Simulation summary

In₂GaAlSe₆ (P6̄m2); r²SCAN (remark: without LO-TO splitting); ω_max(Γ) 356 1/cm
LuNiFeO₄ (R3m); PET-OMat-S (machine-learned potential) (remark: without LO-TO splitting); ω_max(Γ) 645 1/cm
BaTiO3 (Amm2), +2.4% biaxial strain in the (100) plane, other dimensions held; rigid-ion Morse (force field) (remark: doubtful; without LO-TO splitting); ω_max(Γ) 611 1/cm [lab value: unstrained BaTiO3 (Amm2): highest zone-centre phonon = 532 cm⁻¹ (Raman scattering)]
Sn₂GeMgO₄, 2D sheet; MACE-MPA-0 (machine-learned potential) (remark: without LO-TO splitting); ω_max(Γ) 554 1/cm